* In3 La3 S4 Se2 (P1), at the lattice parameters of Y3In3Se2S4: PBE0 calculated band-gap energy 1.79 eV
* O4 Ru1 (C2/c), pressurized to 3 GPa: GW (G0W0 from r2SCAN) calculated band-gap energy 4.28 eV
* Au1 Ru1 Y1 (Imma), at the lattice parameters of YRuIr: optB88-vdW calculated band-gap energy 0.00 eV
* Ta3Os (Pm-3n), +1.5% uniaxial strain along [110], other dimensions held: DFT-HSE06 calculated band-gap energy 0.00 eV
* Bi1 S1 Tl1 (C2/m): DFT (LDA) calculated band-gap energy 0.00 eV
* Pu2InGe (P4/mmm): DFT-HSE06 (remark: not the ground state; doubtful: it relaxed to a cell whose proportions differ from the given one's by over 8%) calculated band-gap energy 0.00 eV
* Br1 Cl3 Co1 Cu1 (P1): DFT-PBEsol calculated band-gap energy 0.00 eV
* KRb2Ag3O6 (C2/m), C2/m order with 33% unlike pairs: DFT-HSE06 calculated band-gap energy 2.37 eV
* Mo1 N2 Zn1 (P6_3/mmc): DFT-r2SCAN calculated band-gap energy 0.48 eV
* Ca1 Se3 Te1 Zn3 (R3m): evGW0@r2SCAN calculated band-gap energy 2.18 eV
* C3 Si1 Zr8 (R-3m): MGGAC calculated band-gap energy 0.00 eV
* Hf5Pt4Au (P4/mmm), on the lattice of Ti5Pt4Au: DFT-r2SCAN calculated band-gap energy 0.00 eV
* Cd1 Pb3 Te4 (R-3m): GW (G0W0 from r2SCAN) calculated band-gap energy 0.76 eV
* Al3 Cu1 Ir1 La3 Ni1 (P-62m): DFT-HSE06 calculated band-gap energy 0.00 eV
* Cu1 In1 Ni8 Sn2 (P3m1): HISS calculated band-gap energy 0.00 eV
* 3C-Ag: r2SCAN+D3(BJ) calculated band-gap energy 0.00 eV [lab value: band gap = 0 eV (a metal, no gap)]